## Sn3Se4Te2 [P-6m2]
rSCAN results
calculated band-gap energy: 0.00 eV

## MnCoY2CSi2 [Cm]
revTPSS results
calculated band-gap energy: 0.00 eV

## CaC2 [I4/mmm], under 2 GPa pressure
HSE06 hybrid DFT results
calculated band-gap energy: 2.30 eV

## PbMn2STe2 [Imm2]
GW (G0W0@r²SCAN) results
remark: not the ground state
calculated band-gap energy: 1.24 eV

## Sr2NiWO6 [I4/m], +2% uniaxial strain along [001]
mBJ results
calculated band-gap energy: 3.18 eV
observed: unstrained Sr2NiWO6 (I4/m): band gap = 3.17 eV (powder, diffuse reflectance)

## Ni8Bi2P [Immm]
MS-PBEl results
calculated band-gap energy: 0.00 eV

## Ru3V [P6_3/mmc]
HSE06 hybrid DFT results
calculated band-gap energy: 0.00 eV

## Y2La4Ge3Se3 [Cm]
HSE06 hybrid DFT results
calculated band-gap energy: 0.00 eV

## Sn2HfS2Se4 [Cm]
HSE06+D3 results
calculated band-gap energy: 1.19 eV

## ordered W0.5Mo0.5S0.5SeTe0.5 [P3m1]
PBEsol+DMFT results
calculated band-gap energy: 0.00 eV

## W2Au10Zn3Pd [Amm2]
BEEF-vdW results
calculated band-gap energy: 0.00 eV

## orthorhombic SnZnN2 [Pna2_1]
rev-vdW-DF2 results
remark: doubtful: the gap is so narrow that the bands may be crossed or inverted
calculated band-gap energy: 0.11 eV

## SiF4 [C2/c], in the GeF4 lattice
rVV10 results
calculated band-gap energy: 7.46 eV

## VInSrF6 [P312]
DFT (PBEsol) results
calculated band-gap energy: 0.00 eV

## Pt8La2P [Amm2], +0.8% uniaxial strain parallel to [100]
DFT (PBEsol) results
calculated band-gap energy: 0.00 eV

## SnNiAu2 [R3m], under +1.8% shear between [1-100] and [0001]
HISS results
calculated band-gap energy: 0.00 eV

## In2CoYb [Cmcm]
HSE06 hybrid DFT results
calculated band-gap energy: 0.00 eV

## Cs2SnF4I2 [I4/mmm]
HSEsol results
calculated band-gap energy: 3.87 eV

## AlCu2BS4 [Aem2]
DSH results
calculated band-gap energy: 2.39 eV

## Pt2SnS3Se3 [P3m1], (0001) plane strained biaxially by -1.6%
HSE06+D3 results
calculated band-gap energy: 1.28 eV

## Al2S3 [C2/c], in the Al2Se3 lattice
HSE06 hybrid DFT results
remark: doubtful: a control may not isolate what it is meant to, or may not be quite as described
calculated band-gap energy: 2.55 eV
observed: unstrained Al2S3 (α, P61): band gap = 4.1 eV (300 K)

## MgMnSe2 [P-4m2], +2% biaxial strain in the (001) plane, other dimensions held
GW (G0W0@r²SCAN) results
calculated band-gap energy: 2.67 eV

## Ti6O [P-31m], -3.6% (11-20) biaxial strain, out-of-plane dimension fixed
r2SCAN meta-GGA results
calculated band-gap energy: 0.00 eV

## TaSn2MnO8 [Cmm2]
r2SCAN meta-GGA results
calculated band-gap energy: 0.45 eV